Compound	Space group	Case	expt.	Method	Mean atomic volume [Å3/atom]
BaAgZn2Ga	Imm2	at 4 GPa	-	r²SCAN+SOC	21
TiCoAl2	Cmmm	-	-	HSE06	14
ZnAl2GeN4	I-42m	-	-	PET-OMAD-S+D3(BJ) (machine-learned potential)	11
Heusler NbCo2Sn	-	-	volume = 14.56 Å³/atom (diffraction)	HISS	15
Cs2MgH4	I4/mmm	-	Cs2MgH4 (Pnma): volume = 23.59 Å³/atom (diffraction)	PBEsol	19
lead(II) zirconate (PbZrO3)	P21/m	at 4 GPa	PbZrO3 (Pbam) at ambient pressure: volume = 14.25 Å³/atom (300 K, diffraction)	PBEsol	13
Mg2AuN	R3m	-	-	PET-MAD-S 1.6 (machine-learned potential)	14
hexagonal iron monogermanide	P6/mmm	-	FeGe (P213): volume = 12.89 Å³/atom (diffraction)	r²SCAN+rVV10	15
RbAuC2	P4/mmm	-	-	PBEsol	26
Rh5Ni	P4/mmm	-	-	r²SCAN+rVV10	13
Ag4BC	P4/mmm	-	-	HSE06	15
Rb2LiBi	Cmcm	-	-	r2SCAN	42
LaZrPO6	P312	-	-	LDA	12
LuPt2Si2	I4/mmm	-	volume = 16.67 Å³/atom (diffraction)	r2SCAN	17
SrPtZn	P-6m2	-	-	r2SCAN	24
ZrAuCuAl	F-43m	-	-	SOGGA11	17